Simulation summary

| formula | space group | theory | calculated band gap [eV] | measured |
|---|---|---|---|---|
| Ba₄BiAsO | I4mm, #107 | HSE06 | 1.1 | - |
| cadmium pyroborate | P1̄, #2 | HSE06 | 4.3 | - |
| CaB₂C₆ | Amm2, #38 | DD-RSH-CAM | 1.0 | - |
| CsYHgSe₃ | Cmcm, #63 | HSE06 | 2.4 | band gap = 2.54 eV (orthorhombic, single crystal, (001) face, measured on (001) crystal face) |
| AgCdInS3 | Cm | DD-r2SCANH with spin-orbit coupling | 1.6 | - |
| lithium metahafnate | Cmmm, #65 | DD-RSH-CAM with spin-orbit coupling | 7.5 | - |
| Bi2CoFeO6 | R3 | HSE06 | 3.0 | - |
| Bi4O7 | P-1 | HSEsol | 2.4 | band gap = 1.89 eV (optical gap quoted from earlier work) |
| P4Se5 | P21 | HSE06 | 2.3 | - |
| Hf₂NbMn₃ | P2₁/m, #11 | r²SCAN | 0.0 | - |
| ordered AuIn₀.₅Ga₀.₅O₂ | P3̄m1, #164 | HSE06 | 0.9 | - |
| hafnium lead carbide | P6₃/mmc, #194 | r2SCAN+rVV10 | 0.0 | - |
| Ca3CdS4 | P-43m | HSE06 | 3.6 | - |
| ZnTe | F-43m | HSE06 | 2.2 | band gap = 2.25 eV (zinc blende) |
| Sr₂La₂O₅ | C2/m, #12 | HSE06 | 5.0 | - |
| ZrSbO₄ | P1̄, #2 | HSE06 | 3.6 | - |